{"formula": "geikielite (magnesium titanium trioxide)", "sg": "No. 148", "case": "single point on the r2SCAN geometry", "observed": "band gap 3.7 eV (298 K)", "xc": "PBE0", "theoretical lowest direct bandgap [eV]": 6.10}
{"formula": "ZnCr2O4", "sg": "Fd-3m", "xc": "B3LYP", "theoretical lowest direct bandgap [eV]": 4.69}
{"formula": "wurtzite cadmium(II) selenide", "sg": "No. 186", "case": "geometry optimized at the r²SCAN+rVV10 level", "observed": "band gap 1.74 eV (300 K)", "xc": "HSE06", "theoretical lowest direct bandgap [eV]": 1.58}
{"formula": "rock-salt lead monoselenide", "case": "geometry optimized at the r²SCAN+rVV10 level", "observed": "smallest direct gap 0.29 eV (rocksalt, 300 K)", "xc": "HSE06", "theoretical lowest direct bandgap [eV]": 0.72}
{"formula": "zinc-blende copper monobromide", "case": "single point on the r2SCAN geometry", "observed": "band gap 3.07 eV (1.6 K)", "xc": "HISS", "theoretical lowest direct bandgap [eV]": 2.82}
{"formula": "monoclinic nickel diphosphide", "observed": "optical gap 0.73 eV (298 K)", "xc": "PBE+U", "theoretical lowest direct bandgap [eV]": 0.81}
{"formula": "alpha-gallium(III) fluoride", "case": "single point on the r2SCAN geometry", "observed": "band gap 9.8 eV", "xc": "PBEsol-1/2", "theoretical lowest direct bandgap [eV]": 8.06}
{"formula": "TlAsSe2", "sg": "No. 14", "xc": "HSE06, corrected for spin-orbit coupling", "remark": "it relaxed far from the starting structure", "theoretical lowest direct bandgap [eV]": 1.75}